Calculated properties

A15 Fe (space group Pm-3n); HSE06; magnetic moment per atom: 2.89 μ_B/atom [measured: Fe (Im-3m): saturation moment per atom 2.22 μB (bulk)]
monoclinic intermetallic Pt2AuAg8 (space group C2/m, monoclinic); r2SCAN+rVV10; electronic density of states near the Fermi level (within about 0.4 eV): 0.308 states/eV per atom
monoclinic intermetallic Au3Sn4(100) (space group C2/m, monoclinic), 11.3 Å thick film; WC; electronic density of states near the Fermi level (within about 0.2 eV): 0.383 states/eV per atom
tetragonal intermetallic U2Ir2Sn(100) (space group P4/mbm, tetragonal), 11.4 Å thick film; PBEsol+SOC (remark: doubtful); magnetic moment per atom: 0.41 μ_B/atom
hexagonal lanthanum yttrium oxide (space group P6/mmm, hexagonal); SevenNet-0 (machine-learned potential); heat of formation: -3.28 eV per atom
tetragonal praseodymium oxytelluride (space group I4/mmm, tetragonal); PBEsol; average volume per atom: 19.8 Å3/atom [measured: volume 21.16 Å³/atom (diffraction)]
orthorhombic magnesium manganese selenide Mg2MnSe3(100) (space group Imm2, orthorhombic), 8.4 Å thick film; PBEsol (remark: not the ground state); magnetic moment per atom: 0.83 μ_B/atom
tetragonal nickel dicyanamide (space group P4_2/mnm, tetragonal), Ga-on-Ni substitution (GaNi), 1/4 substitution; HSE06 (remark: doubtful: it includes the strain energy of another functional's geometry); substitution energy: 1.96 eV